PET-OMat-S (machine-learned potential) predicts that As₃B₃GaP [Cm] has a θD from the mean sound velocity of 550.9 K.
RS-DDH gives H [Pa-3] (at 2 GPa) a computed E_gap of 13.32 eV. As measured, H2 (P63/mmc) at ambient pressure has a band gap of 14.5 eV (vacuum-ultraviolet absorption).
LDA predicts that Ge₂S₅TeZr [Cm] (remark: doubtful) has an electron band mass of 0.38 m_0.
GGA-PBEsol gives Al₅GeNi₄Ta₂ [I4/mmm] a formation energy per atom of -0.46 eV atom⁻¹.